Calculated properties

formula, space group, case, functional, remark, result, lab value
Sn3Ge4Si5, P3m1, "Ga substituting for Sn (Ga(Sn)) (next to 3 Si and 1 Sn), Ga doping level: 11.1%", DFT-PBEsol, -, cell length a 4.044 Å; lattice constant c 20.27 Å; average of the 4 shortest interatomic distances from the doping site 2.451 Å; ΔV/V (per-atom volumes) -1.373 %, -
SnPt2S3Se3, -, "neutral S vacancy (site 3 of 3) in a sheet, 27-atom cell", DFT (r2SCAN), -, computed largest E_g near the Fermi energy 0.816 eV; computed energy gap between occupied and unoccupied states 0.381 eV, -
Ta3WC4, Pm-3m, -, DFT (r2SCAN), doubtful, D(E) averaged from about 0.4 eV below to about 0.4 eV above E_F 0.350 states/eV per atom, -
CdSnPSb(11-20), R3m, 6.6 Å slab, PBE+D3, -, E_vac − E_CBM 5.0 eV, -
Hf3TiCN3(1 1 0), P4mm, 4.5 Å slab, PET-OMAD-S (machine-learned potential), -, surface formation energy 1.6 J m-2, -
HfGeO4, I41/a, -, DFT-PBEsol, -, volume 10 Å³ per atom, volume = 10.34 Å³/atom (diffraction)
Ti2Pt2GeSi, P-4m2, "Ta substituting for Ti (Ta(Ti)) (site 1 of 2), 12.5% Ta doping, -0.75% biaxial strain in the (001) plane", DFT-PBEsol, -, cell length a 4.124 Å; lattice constant c 5.975 Å; average of the 4 shortest interatomic distances from the doping site 2.528 Å; ΔV/V (per-atom volumes) 0.578 %, -
zincospiroffite (Zn2Te3O8), -, "(0 0 1) surface plane, 17.3 Å slab", DFT-PBEsol, -, surface formation energy 0.4 J m-2, -
ZnSiAsSb, R3m, -, PET-MAD-S 1.6 (machine-learned potential), -, volume 25 Å³ per atom, -
L21 ScCu2In(1 1 0), -, 6.8 Å slab, WC, -, D(E) averaged from about 0.2 eV below to about 0.2 eV above E_F 0.660 states/eV per atom, -
SnGeSi, Cm, "(010) surface, 6.2 Å film, hydrogen-capped", rVV10, -, computed E_gap 1.4 eV, -
WMo5, P4/mmm, "neutral C interstitial, 24-atom cell", DFT-PBEsol, -, D(E) averaged from about 0.4 eV below to about 0.4 eV above E_F 0.647 states/eV per atom, -
NbVN2, P3m1, -, DFT-PBE, -, lowest q = 0 optical phonon frequency ν_opt (minus sign if imaginary) 120.4 cm⁻¹, -
SrBi3, -, "(111) film, approximately 12 Å thick, with Sn on the outermost Bi sites", DFT-PBEsol, -, mean nearest-neighbour (NN) spacing 3.297 Å; thickness t measured between outermost atomic centres 8.843 Å; distance from a substituted site to the nearest host atom in the film 3.306 Å, -
Pb3Ti2SnO9, Pm, "neutral vacancy on the Pb sublattice (V(Pb)) (site 2 of 3), pure-element reservoirs, 30-atom supercell", vdW-DF-C09, doubtful: it includes the strain energy of another functional's geometry, ΔE_f 4.7 eV, -
HfZrC2, P4/mmm, "(110) surface, 9.4 Å film", r2SCAN+SOC, -, D(E) averaged from about 0.2 eV below to about 0.2 eV above E_F 0.124 states/eV per atom, -